Computed values

Task: estimate the DFT-r2SCAN result for Al<sub>2</sub>CuRe<sub>2</sub> (space group I4/mmm).
Answer: heat of formation -0.3 eV per atom

Task: estimate the r2SCAN+rVV10 result for K4Se3 (space group R-3m).
Answer: net magnetic moment μ 0.0 μB/atom

Task: estimate the diffusion Monte Carlo on cohesion (with LDA's fixed nodes, against r2SCAN+rVV10) result for arsenic triselenide (space group P-3m1).
Answer: DMC correction to the cohesive energy -0.23 eV per atom

Task: estimate the DFT-HSE06 result for InOF (space group Fddd).
Answer: calculated lowest direct bandgap 3.11 eV

Task: estimate the DFT-HSE06 result for gold(III) oxide (space group Fdd2).
Answer: mean atomic volume 13 Å^3/atom
Experimentally, it has a volume of 12.95 Å³/atom (diffraction).

Task: estimate the PBE0 result for KIF6 (space group Fm-3m).
Answer: calculated lowest direct bandgap 6.28 eV and theoretical density 2.30 g/cc

Task: estimate the r2SCAN+rVV10 result for Tl2MnSnSe4 (space group I-42m).
Answer: largest atomic magnetic moment 4.32 μ_B, saturation magnetization 0.00 T and magnetic energy difference ΔE = E<sub>other</sub> − E<sub>FM</sub> (lowest-energy other order) -15 meV per magnetic atom

Task: estimate the r2SCANh result for AlScBeS<sub>4</sub> (space group Pnma).
Answer: heat of formation -1.6 eV per atom